Calculated properties

zinc-blende CdSe, under biaxial strain of +1.6% in the (110) plane by HSE06 hybrid DFT -> volume 30 Å³ per atom [expt.: unstrained CdSe (P63mc): volume = 28.05 Å³/atom (diffraction)]
Pb3SeSTe (C2/c) by B3PW91 -> calculated smallest direct gap 1.259 eV
triclinic Al2TeSe2 (P1), cell parameters taken from Ga2TeSe2 by AM05 (remark: doubtful) -> mean electron mass 0.40 electron masses
triclinic C26H8Br2F14N2O4 (P-1), under 1 GPa by r2SCAN+rVV10 -> volume 10 Å³ per atom [expt.: C26H8Br2F14N2O4 (P-1) at ambient pressure: volume = 11.57 Å³/atom (100 K, diffraction)]
HgGa4As4Se (R3m), +3.6% uniaxial strain along [1-100] by HSE06 hybrid DFT -> calculated band gap 0.8 eV
orthorhombic SrMgZnSb2 (Cmc2_1) by r2SCAN meta-GGA -> volume 27 Å³ per atom
trigonal In2SnSTe2 (P3m1) by LDA (VWN) (remark: doubtful) -> density of states within about 0.2 eV of the Fermi level 0.455 states/eV per atom
monoclinic Ba2SiOSe3 (P2_1/m) by HSE06 hybrid DFT -> mean electron mass 0.71 electron masses
rhombohedral ordered Mg0.5Hg0.5S0.75Te0.25 (R3m) by PET-MAD-S 1.6 (machine-learned potential) (remark: without LO-TO splitting) -> top optical phonon 366 cm⁻¹
orthorhombic Hf3Pt2NiSi3 (Imm2) by r2SCAN0 -> calculated smallest direct gap 2.129 eV
In2PbS5 (P1), on the lattice of In2SnS5 by r2SCANh -> calculated smallest direct gap 1.801 eV
dolomite-type Mg0.5Cd0.5CO3 (R-3), uniaxial strain ε = -3% along [11-20] by r2SCAN meta-GGA -> lattice constant c 15.73 Å, density 4.171 g/cm³, mean distance to the nearest neighbour 1.464 Å, shortest distance from Mg to its first shell of neighbours 2.042 Å, longest distance from Mg to its first shell of neighbours 2.087 Å, mean transverse strain 1.105 % [expt.: unstrained Mg0.5Cd0.5CO3 (dolomite type, R-3): a = 4.777, c = 15.641 Å]